First-principles data

| Crystal | Space group | Functional | Volume [Å^3/atom] | observed |
|---|---|---|---|---|
| BaCO3 | R-3c | PET-MAD-S 1.6 (machine-learned potential) | 17.0 | BaCO3 (Pnma): volume 15.19 Å³/atom (diffraction) |
| SrSiSb | R3 | GGA-PBEsol | 29.1 | - |